Calculated properties

| compound | space group | case | functional | result | lab value |
|---|---|---|---|---|---|
| ε-FeSi | P2_13 | - | PET-OMat (a learned potential that was trained on PBE), at its own relaxed structure and not DFT's | atomic volume 11.0 Å3/atom | - |
| WAg2O4 | Pnn2 | at the r2SCAN geometry | PBE0 | calculated minimum direct energy gap 3.66 eV | optical gap = 3.22 eV (at an unstated temperature, on a commercial sample) |
| CaF2-type CoSi2 | - | - | B3LYP | ΔHf -0.10 eV atom⁻¹ | formation enthalpy = -24.6 kcal/mol (298 K) |
| hcp Co | P6_3/mmc | - | LDA | atomic volume 10.0 Å3/atom | volume = 11.08 Å³/atom (diffraction) |
| KF | Fm-3m | - | vdW-DF2 | vL 4.90 km/s; shear-wave speed 2.76 km/s; Debye characteristic temperature 332 K | longitudinal speed of sound = 4.63 km/s (NaCl structure, polycrystal, derived from elastic constants and density, VRH average), transverse speed of sound = 2.55 km/s (rock salt, polycrystal), Debye temperature = 336 K (cubic) |
| Nb2Mn4O9 | P-3c1 | - | LDA | ΔHf -2.12 eV atom⁻¹ | - |
| rutile MnF2 | P4_2/mnm | - | r²SCAN+U | C33 168 GPa; C44 29.0 GPa; C66 72.3 GPa | C33 = 167.6 GPa (rutile, single crystal, resonance frequency), C44 = 30 GPa (rutile, single crystal, ultrasonic light diffraction), C66 = 74.42 GPa (single crystal, 200 K, ultrasonic velocity) |
| skutterudite CoAs3 | - | - | r²SCAN, at 300 K with vibrations | atomic volume 17.4 Å3/atom | volume = 17.20 Å³/atom (diffraction) |
| CuBaSF | P4/nmm | - | SCAN | ΔHf -2.29 eV atom⁻¹ | - |
| CeRhAs | Pnma | - | revPBE | unit-cell parameter a 7.669 angstrom; lattice parameter b 4.425 angstrom; c 7.302 angstrom | a = 7.535, b = 4.308, c = 7.365 Å (on the paper's own axes) |
| chalcopyrite SnZnSb2 | - | - | r²SCAN+rVV10 | unit-cell parameter a 6.280 angstrom; c 12.601 angstrom | a = 6.273, c = 12.546 Å (chalcopyrite, 298 K) |
| Heusler Mn2VGa | Fm-3m | - | vdW-DF3-opt2 | atomic volume 12.0 Å3/atom | volume = 14.15 Å³/atom (diffraction) |